Ca3Zn3Te2O12 garnet: theory against experiment

Volume: calculated: r2SCAN+rVV10 12.29 Å³/atom; r²SCAN 12.43 Å³/atom; r2SCANh 12.35 Å³/atom; HSE06 12.5 Å³/atom | measured: 12.60 Å³/atom (diffraction)